Task: estimate the PET-OMAD-S (machine-learned potential) result for CaC2 (space group I4/mmm) (-2.4% biaxial strain in the (110) plane).
Answer: atomic volume 15 A^3/atom
As measured, unstrained CaC2 (P-1) has a volume of 16.32 Å³/atom (diffraction).

Task: estimate the PET-OMAD-S (machine-learned potential) result for KRhS₂ (space group #160).
Answer: atomic volume 20 A^3/atom

Task: estimate the rVV10 result for C₂₀H₁₂N₄NiS₈ (space group #2) (at 1 GPa).
Answer: atomic volume 12 A^3/atom
In experiments on C20H12N4NiS8 (P-1) at ambient pressure, the volume is 13.13 Å³/atom (293 K, diffraction).

Task: estimate the GGA-PBEsol result for AsBaFHg (space group #129) (at 4.5 GPa).
Answer: atomic volume 21 A^3/atom

Task: estimate the GGA-PBEsol result for Ba₆N₆OTc₂ (space group #148).
Answer: atomic volume 21 A^3/atom

Q: What does r²SCAN give for silver bismuth telluride (space group #123)?
A: The atomic volume is 30 A^3/atom.
In experiments on AgBiTe2 (P-3m1), the volume is 29.89 Å³/atom (diffraction).

Task: estimate the HSE result for CoGeIrV (space group #99).
Answer: atomic volume 13 A^3/atom

Q: What does HSE give for CdCoF₅ (space group #71) (ferromagnetic (001) sheets with alternating magnetization)?
A: The atomic volume is 14 A^3/atom.

Q: What does EAM (force field) give for Co₂CuNi (space group #119)?
A: The atomic volume is 11 A^3/atom.

Q: What does PET-OMat-S+D3(BJ) (machine-learned potential) give for thiourea (CH₄N₂S) (space group #62) (at 6 GPa)?
A: The atomic volume is 8 A^3/atom.
Measurements on CH4N2S (Pnma) at ambient pressure find a volume of 11.27 Å³/atom (diffraction).

Task: estimate the PET-OMat-S (machine-learned potential) result for MgPbSnTe3 (space group P3m1) (-3% uniaxial strain along [0001]).
Answer: atomic volume 31 A^3/atom

Task: estimate the HSE result for Ca4Mg4Si3Ge (space group I4mm) (+1.5% biaxial strain in the (001) plane).
Answer: atomic volume 24 A^3/atom

Task: estimate the r²SCAN result for NbS₅Se₃Sn₃ (space group #8) (at 1 GPa).
Answer: atomic volume 24 A^3/atom

Task: estimate the r²SCAN result for SrMg5Ga2 (space group Immm).
Answer: atomic volume 24 A^3/atom

Task: estimate the PET-MAD-S 1.6 (machine-learned potential) result for B₄Nb₃ (space group #71) ((010) in-plane biaxial strain of +2.4%).
Answer: atomic volume 11 A^3/atom
As measured, unstrained B4Nb3 (Immm) has a volume of 10.97 Å³/atom (diffraction).

Q: What does PET-OMat-S (machine-learned potential) give for MnRu₅ (space group #38)?
A: The atomic volume is 13 A^3/atom.

Task: estimate the MACE-MPA-0 (machine-learned potential) result for epsilon-Au₃In ((001) in-plane biaxial strain of +0.75%).
Answer: atomic volume 19 A^3/atom
Measurements on unstrained Au3In (Pmmn) find a volume of 17.98 Å³/atom (diffraction).

Q: What does SevenNet-l3i5 (machine-learned potential) give for FeIn12 (space group Im-3)?
A: The atomic volume is 25 A^3/atom.

Q: What does TM give for niobium tetratelluride (space group #124)?
A: The atomic volume is 29 A^3/atom.
As measured, NbTe4 (P4/mcc) has a volume of 28.88 Å³/atom (diffraction).

Task: estimate the r²SCAN+D3(BJ)-ATM result for C₆H₈FNO₂ (space group #76).
Answer: atomic volume 8 A^3/atom
In the lab, C6H8FNO2 (P41) shows a volume of 8.45 Å³/atom (150 K, diffraction).

Task: estimate the EAM (force field) result for Au₃Cu₂ (space group #164).
Answer: atomic volume 16 A^3/atom

Task: estimate the HSE result for Na2ScBiSe2S2 (space group P2/m) (+0.5% biaxial strain in the (001) plane).
Answer: atomic volume 24 A^3/atom

Q: What does PET-OMat-S+D3(BJ) (machine-learned potential) give for CsK2RhO2 (space group I4/mmm) (+2% biaxial strain in the (001) plane)?
A: The atomic volume is 24 A^3/atom.

Task: estimate the r²SCAN result for C₆Cr₃Ti₂W (space group #12).
Answer: atomic volume 10 A^3/atom